DFT results

Crystal, Space group, Case, Method, Result, expt.
ZnSiN2, R3m, at a pressure of 15 GPa, vdW-DF2, calculated electronic band gap 1.4 eV, -
rhombohedral Bi, R-3m, uniaxial strain ∥ [1-100]: -1.5%, r2SCAN+rVV10, volume 35 Å3/atom, unstrained Bi (R-3m): volume = 35.38 Å³/atom (diffraction)
Rb3GaF6, P-1, -, PBEsol, isotropic shear modulus μ (Hill approximation) 6.98 GPa; isotropic Young's modulus in the Voigt–Reuss–Hill (VRH) scheme 19.66 GPa; ν (Hill average) 0.408; longitudinal sound velocity v_l (polycrystalline) 3.330 km/s; transverse sound velocity v_t of the polycrystalline aggregate 1.313 km/s; elastic Debye temperature θ_D 168.9 K, -
TaWMo4, Cmmm, -3% biaxial strain in the (010) plane, TM, volume 15 Å3/atom, -
Au2ZnSiSe4, I-4, -, PBEsol+D3(BJ), E_form -0.2 eV/atom, -
Cu2Al2SSe3, C2, -, rVV10+U, electron effective mass 0.14 m_e, -
MoPAs, C2/m, -, r2SCAN+SOC, calculated electronic band gap 0.0 eV, -
Ca4BiSeSI, I-4m2, -, PBEsol, volume 28 Å3/atom, -